## ordered InP₀.₈Sb₀.₂ (space group No. 8)
PBEsol results
shear modulus (Hill average): 29.10 GPa
Young's modulus (Hill average): 75.20 GPa
Poisson's ratio (Hill average): 0.292
Vickers hardness (empirical estimate): 4.394 GPa
longitudinal speed of sound in a polycrystal: 4.434 km/s
transverse speed of sound in a polycrystal: 2.403 km/s

## In₅N₄P (space group No. 160), at 10 GPa
PBEsol results
volume: 15.9 Å³/atom

## zinc-blende ZnS (space group F-43m)
DD-r²SCANH results
computed band gap: 3.95 eV
lab value: band gap 3.8 eV (cubic, single crystal)

## GaAlSSe2 (space group Cc), -1.5% biaxial strain in the (001) plane
r²SCAN+rVV10 results
computed smallest direct gap: 2.720 eV

## TiSiN₂O (space group No. 9)
PBEsol results
elastic Debye temperature: 545.8 K

## VNbAs₂P₂ (space group No. 8)
PET-OMAD-S (machine-learned potential) results
remark: without LO-TO splitting
highest zone-center phonon frequency: 364 cm-1

## intermetallic CaCd₂GaAl (space group No. 5)
r²SCAN results
lattice constant a: 6.065 Å
lattice constant b: 12.12 Å
lattice constant c: 4.247 Å
density: 5.391 g/cm³
mean distance to the nearest neighbour: 2.765 Å
mean distance from Cd to its 5 nearest neighbours: 2.799 Å

## Sr₂SiS₄ (space group No. 40)
r²SCAN results
computed band gap: 3.80 eV
lab value: Sr2SiS4 (monoclinic P21/m): band gap 4.35 eV (powder, diffuse reflectance)